Crystal	Symmetry	System	Method	Volume [A^3/atom]	experiment
tetragonal Sc2Ba2O5	P4/mmm	20 GPa	TM	13.7	-
Li3SeH	Pm-3m	+1% biaxial strain in the (111) plane	DFT-LDA	11.5	-
hexagonal GaNiIrSc	P63mc	-	DFT (PBEsol)	15.2	-
trigonal ordered Al4.5In1.5N	P-3m1	-	DFT (PBEsol)	17.3	-
cubic CsPCl6	F-43m	-	MS-B86bl	41.0	-
tetragonal PrSCl	P4/nmm	-	MACE-MPA-0+D3(BJ) (machine-learned potential)	22.6	-
tetragonal ordered In0.5Al0.5BP2	I-42m	-	B1WC	16.4	-
ZrMoWO8	Cm	-1.5% uniaxial strain along [010]	DFT (PBEsol)	16.7	-
tetragonal Al4Fe3	I4/mmm	-	DFT (PBEsol)	12.4	-
MgCdZn2O4	R3m	+3% biaxial strain in the (11-20) plane	DFT-LDA	12.8	-
monoclinic La2Si2O7	C2/m	-	DFT (r2SCAN)	14.7	La2Si2O7 (P-1): volume 13.17 Å³/atom (diffraction)
orthorhombic NbGaF8	Cmmm	-	SevenNet-0 (machine-learned potential)	14.6	-